Calculated properties

According to PBEsol, anatase TiO2 (space group I41/amd, No. 141) (+1.5% shear, axes [100] and [001]) has a min. optical phonon freq. at Γ (imag. as negative) of 134.8 cm⁻¹ and a κL (⊥ c, 300 K) of 10.55 W/m·K. Experiment gives TiO2 (I41/amd) a thermal conductivity of 13.9 W/(m K) (film, 345 nm, in the basal plane, 295 K, beam-offset time-domain thermoreflectance).